Computed values

Calculations on molybdenum disulfide [P-6m2, #187] with r2SCAN+D3(BJ) yield a lattice parameter along the a axis of 3.168 Å, a cell parameter along the c axis of 6.727 Å, a mass per unit volume of 4.547 g cm⁻³ and a mean NN distance of 2.400 Å. As measured, MoS2 (molybdenite, P63/mmc) has a density of 5.06 g/cm³.
With r²SCAN, we obtain for Hf2VSi2 [P4/mbm] a lattice parameter along the a axis of 6.592 Å, a cell parameter along the c axis of 3.760 Å, a mass per unit volume of 9.432 g cm⁻³ and a mean NN distance of 2.525 Å.
Calculations on In<sub>3</sub>Al<sub>2</sub>N<sub>2</sub>As<sub>3</sub> [R3m, #160] (+2.4% (0001) biaxial strain) with r²SCAN yield a lattice parameter along the a axis of 3.965 Å, a cell parameter along the c axis of 47.04 Å, a mass per unit volume of 5.065 g cm⁻³, a mean NN distance of 2.270 Å, a minimum distance from In to its nearest neighbors of 2.153 Å and a longest center-to-vertex distance in the In coordination polyhedron of 2.603 Å.
With r²SCAN, we obtain for Ag<sub>3</sub>Pd<sub>3</sub>InSb [Imm2, #44] (-1.2% (010) biaxial strain) a lattice parameter along the a axis of 4.732 Å, a unit cell dimension b of 4.846 Å, a cell parameter along the c axis of 12.09 Å, a mass per unit volume of 10.54 g cm⁻³, a mean NN distance of 2.762 Å and a minimum distance from Pd to its nearest neighbors of 2.740 Å.
Calculations on Y<sub>4</sub>Hf<sub>2</sub>As<sub>5</sub>P [Cm, #8] (-1.2% [010] uniaxial strain) with r²SCAN yield a lattice parameter along the a axis of 20.90 Å, a unit cell dimension b of 3.927 Å, a cell parameter along the c axis of 6.901 Å, a mass per unit volume of 6.958 g cm⁻³, a mean NN distance of 2.771 Å and a minimum distance from Y to its nearest neighbors of 2.828 Å.
Calculations on MgHg<sub>2</sub>Be<sub>2</sub>Te<sub>5</sub> [R3m, #160] (under an applied pressure of 4 GPa) with r²SCAN yield a lattice parameter along the a axis of 4.240 Å, a cell parameter along the c axis of 106.7 Å, a mass per unit volume of 6.489 g cm⁻³, a mean NN distance of 2.546 Å, a minimum distance from Mg to its nearest neighbors of 2.670 Å and a longest center-to-vertex distance in the Mg coordination polyhedron of 2.719 Å.
Calculations on Pt5Se9Te [Cm] with r2SCAN+D3(BJ) yield a lattice parameter along the a axis of 12.27 Å, a unit cell dimension b of 3.767 Å, a cell parameter along the c axis of 14.04 Å, a mass per unit volume of 9.439 g cm⁻³, a mean NN distance of 2.523 Å and an interaxial angle β in the conventional cell of 100.4 deg.
Calculations on KTlI2 [R-3m] (at 8 GPa) with HSE yield a lattice parameter along the a axis of 4.297 Å, a cell parameter along the c axis of 24.89 Å, a mass per unit volume of 6.226 g cm⁻³, a mean NN distance of 3.220 Å, a minimum distance from K to its nearest neighbors of 3.207 Å and a longest center-to-vertex distance in the K coordination polyhedron of 3.207 Å.
Calculations on Ge6SiC [P3m1] (-1.2% biaxial strain in the (0001) plane) with r²SCAN yield a lattice parameter along the a axis of 3.768 Å, a cell parameter along the c axis of 12.60 Å, a mass per unit volume of 5.103 g cm⁻³, a mean NN distance of 2.252 Å, a minimum distance from C to its nearest neighbors of 1.988 Å and a longest center-to-vertex distance in the C coordination polyhedron of 1.988 Å.
Calculations on Pt6GaSn [Fm-3m] (at 12 GPa) with r²SCAN yield a lattice parameter along the a axis of 7.824 Å, a mass per unit volume of 18.84 g cm⁻³, a mean NN distance of 2.766 Å, a minimum distance from Pt to its nearest neighbors of 2.766 Å, a longest center-to-vertex distance in the Pt coordination polyhedron of 2.766 Å and a volume change of -4.475 %.
Calculations on Pb<sub>2</sub>MgZnSe<sub>4</sub> [Pm, #6] with HSE yield a lattice parameter along the a axis of 6.536 Å, a unit cell dimension b of 4.193 Å, a cell parameter along the c axis of 9.129 Å, a mass per unit volume of 5.443 g cm⁻³, a mean NN distance of 2.593 Å and an interaxial angle β in the conventional cell of 90.23 deg.
With r²SCAN, we obtain for AgMnTiS4 [Imma] (+1.5% biaxial strain in the (001) plane) a lattice parameter along the a axis of 7.178 Å, a unit cell dimension b of 7.295 Å, a cell parameter along the c axis of 10.52 Å, a mass per unit volume of 4.087 g cm⁻³, a mean NN distance of 2.430 Å and a minimum distance from Mn to its nearest neighbors of 2.417 Å.
With r2SCAN+D3(BJ), we obtain for Zr<sub>2</sub>SnSSe<sub>5</sub> [Cm, #8] (-0.8% (001) biaxial strain) a lattice parameter along the a axis of 6.525 Å, a unit cell dimension b of 11.24 Å, a cell parameter along the c axis of 6.233 Å, a mass per unit volume of 5.289 g cm⁻³, a mean NN distance of 2.628 Å and a minimum distance from S to its nearest neighbors of 2.534 Å.
Calculations on Hf<sub>2</sub>Ti<sub>2</sub>SnS<sub>10</sub> [C2/m, #12] (under an applied pressure of 4 GPa) with r2SCAN+D3(BJ) yield a lattice parameter along the a axis of 21.34 Å, a unit cell dimension b of 3.496 Å, a cell parameter along the c axis of 8.183 Å, a mass per unit volume of 5.072 g cm⁻³, a mean NN distance of 2.442 Å and a minimum distance from Sn to its nearest neighbors of 2.506 Å.
Calculations on SiTe2 [Pa-3] (-0.8% uniaxial strain along [111]) with r²SCAN yield a lattice parameter along the a axis of 6.789 Å, a mass per unit volume of 6.014 g cm⁻³, a mean NN distance of 2.781 Å, a minimum distance from Te to its nearest neighbors of 2.777 Å, a longest center-to-vertex distance in the Te coordination polyhedron of 3.358 Å and a ⟨ε<sub>⊥</sub>⟩ of 0.257 %. In experiments on unstrained SiTe2 (phase not stated), the density is 4.39 g/cm³.
With r²SCAN, we obtain for Sc2Ti6AsP3 [Amm2] a lattice parameter along the a axis of 5.204 Å, a unit cell dimension b of 5.204 Å, a cell parameter along the c axis of 14.16 Å, a mass per unit volume of 4.720 g cm⁻³ and a mean NN distance of 2.621 Å.
With GGA-PBEsol, we obtain for D022 VPt<sub>3</sub> [I4/mmm, #139] (-1.2% (001) biaxial strain) a lattice parameter along the a axis of 3.793 Å, a cell parameter along the c axis of 7.918 Å, a mass per unit volume of 18.55 g cm⁻³, a mean NN distance of 2.682 Å, a minimum distance from Pt to its nearest neighbors of 2.682 Å and a longest center-to-vertex distance in the Pt coordination polyhedron of 2.741 Å. When unstrained VPt3 (I4/mmm) is measured, a = 3.846, c = 7.796 Å.
With r²SCAN, we obtain for Cu<sub>7</sub>Si<sub>2</sub> [P-3m1, #164] a lattice parameter along the a axis of 4.037 Å, a cell parameter along the c axis of 7.444 Å, a mass per unit volume of 7.918 g cm⁻³, a mean NN distance of 2.433 Å, a minimum distance from Cu to its nearest neighbors of 2.401 Å and a longest center-to-vertex distance in the Cu coordination polyhedron of 2.896 Å.
With HSE, we obtain for CaOF [C2/m, #12] (+3.6% (001) biaxial strain) a lattice parameter along the a axis of 6.661 Å, a unit cell dimension b of 4.068 Å, a cell parameter along the c axis of 6.128 Å, a mass per unit volume of 3.036 g cm⁻³, a mean NN distance of 2.053 Å and a minimum distance from Ca to its nearest neighbors of 2.337 Å.
With r²SCAN, we obtain for BaSrZr<sub>2</sub>O<sub>6</sub> [Imm2, #44] (-2% [100] uniaxial strain) a lattice parameter along the a axis of 5.775 Å, a unit cell dimension b of 8.319 Å, a cell parameter along the c axis of 5.945 Å, a mass per unit volume of 5.853 g cm⁻³, a mean NN distance of 2.198 Å and a minimum distance from O to its nearest neighbors of 2.080 Å.
Calculations on Ta<sub>2</sub>CoIrGe<sub>2</sub> [Pmc2<sub>1</sub>, #26] (+1.2% (100) biaxial strain) with r²SCAN yield a lattice parameter along the a axis of 3.739 Å, a unit cell dimension b of 7.364 Å, a cell parameter along the c axis of 6.458 Å, a mass per unit volume of 14.16 g cm⁻³, a mean NN distance of 2.477 Å and a minimum distance from Ta to its nearest neighbors of 2.648 Å.
With GGA-PBEsol, we obtain for cubic Ba<sub>2</sub>BiTaO<sub>6</sub> [Fm-3m, #225] a lattice parameter along the a axis of 8.574 Å, a mass per unit volume of 8.015 g cm⁻³, a mean NN distance of 2.226 Å and a minimum distance from Bi to any other atom of 2.303 Å.
Calculations on Bi2Te3O10 [C2/c] (-1.5% biaxial strain in the (001) plane) with r²SCAN yield a lattice parameter along the a axis of 16.02 Å, a unit cell dimension b of 7.710 Å, a cell parameter along the c axis of 8.257 Å, a mass per unit volume of 6.685 g cm⁻³, a mean NN distance of 1.908 Å and a minimum distance from Bi to its nearest neighbors of 2.209 Å.
With GGA-PBEsol, we obtain for NiCu<sub>5</sub> [P2/m, #10] a lattice parameter along the a axis of 4.319 Å, a unit cell dimension b of 2.516 Å, a cell parameter along the c axis of 6.136 Å, a mass per unit volume of 9.376 g cm⁻³, a mean NN distance of 2.488 Å and an interaxial angle β in the conventional cell of 90.66 deg.
With r2SCAN+D3(BJ), we obtain for C20H10N4S2 [P-1] a lattice parameter along the a axis of 3.771 Å, a unit cell dimension b of 7.034 Å, a cell parameter along the c axis of 15.03 Å, a mass per unit volume of 1.550 g cm⁻³, a mean NN distance of 1.201 Å and a minimum distance from H to its nearest neighbors of 1.022 Å.
With r²SCAN, we obtain for MoCrSb<sub>4</sub> [Cm, #8] (+1.2% (001) biaxial strain) a lattice parameter along the a axis of 10.24 Å, a unit cell dimension b of 3.756 Å, a cell parameter along the c axis of 8.173 Å, a mass per unit volume of 7.909 g cm⁻³, a mean NN distance of 2.805 Å and a minimum distance from Cr to its nearest neighbors of 2.744 Å.
With r2SCAN+rVV10, we obtain for Tl3NbP2Cl2 [Fmm2] a lattice parameter along the a axis of 10.52 Å, a unit cell dimension b of 11.50 Å, a cell parameter along the c axis of 7.707 Å, a mass per unit volume of 5.975 g cm⁻³ and a mean NN distance of 2.592 Å.
Calculations on C<sub>13</sub>H<sub>10</sub>N<sub>4</sub>S<sub>5</sub> [C2, #5] with r2SCAN+D3(BJ) (remark: doubtful: two programs disagree under rVV10) yield a lattice parameter along the a axis of 21.23 Å.
With r²SCAN, we obtain for As<sub>4</sub>PbS<sub>8</sub> [F-43m, #216] (under an applied pressure of 4.5 GPa) a lattice parameter along the a axis of 10.48 Å, a mass per unit volume of 4.403 g cm⁻³, a mean NN distance of 2.441 Å and a mean bond length between the Pb site and its 4 nearest neighbours of 2.447 Å.
Calculations on Cu<sub>2</sub>Au<sub>6</sub>In [Immm, #71] with r²SCAN yield a lattice parameter along the a axis of 3.673 Å, a unit cell dimension b of 8.942 Å, a cell parameter along the c axis of 9.152 Å, a mass per unit volume of 15.73 g cm⁻³ and a mean NN distance of 2.753 Å.
With HSE06+D3, we obtain for C<sub>6</sub>H<sub>2</sub>Cl<sub>2</sub>O<sub>4</sub> [P2<sub>1</sub>/c, #14] (-1% (001) biaxial strain) a lattice parameter along the a axis of 7.550 Å, a unit cell dimension b of 5.391 Å, a cell parameter along the c axis of 10.45 Å, a mass per unit volume of 1.964 g cm⁻³, a mean NN distance of 1.255 Å and a minimum distance from C to its nearest neighbors of 1.225 Å. In experiments on C6H2Cl2O4 (P21/c), a = 7.534 Å (single crystal, 100 K, single-crystal X-ray diffraction, on the paper's own axes).
Calculations on Ni<sub>3</sub>Te<sub>4</sub> [R-3m, #166] (under an applied pressure of 20 GPa) with r²SCAN yield a lattice parameter along the a axis of 3.600 Å, a cell parameter along the c axis of 32.22 Å, a mass per unit volume of 9.459 g cm⁻³, a mean NN distance of 2.487 Å, a minimum distance from Te to its nearest neighbors of 2.452 Å and a longest center-to-vertex distance in the Te coordination polyhedron of 2.553 Å.